When unstrained PbSe (Fm-3m) is measured, the volume is 28.71 Å³/atom (diffraction). Within WC, rock-salt PbSe (space group Fm-3m) (+0.75% biaxial strain in the (001) plane) is found to have a mean atomic volume of 28.7 Å^3/atom. Within LAK, hexagonal close-packed lutetium (pressurized to 1 GPa) is found to have a DOS within ~0.2 eV of E_F of 1.493 states/eV per atom and a mean carrier speed at the Fermi energy of 3.401 10⁵ m/s. alpha-diplatinum silicide was studied in RPBE, where its DOS within ~0.2 eV of E_F equals 0.258 states/eV per atom and its mean carrier speed at the Fermi energy equals 10.40 10⁵ m/s. tetragonal Al2InP2As (space group I-4m2, tetragonal) (+3% equibiaxial strain in (001)) was studied in revTPSS, where its mean atomic volume equals 23.6 Å^3/atom.